Computed values

TiTa2NbO8 (Immm, orthorhombic) / r²SCAN / calculated band gap 0.00 eV
half-Heusler TaFeSb (F-43m) / MS2 / calculated band gap 0.89 eV [observed: band gap 0.53 eV (room-temperature FTIR reflectance)]
Hf2TiCrN4 (P2/m, monoclinic), +0.5% equibiaxial strain in (100) / GGA-PBE / calculated band gap 0.00 eV
ZnInAlO4 (Imma) / PBE0@PBE / calculated band gap 4.51 eV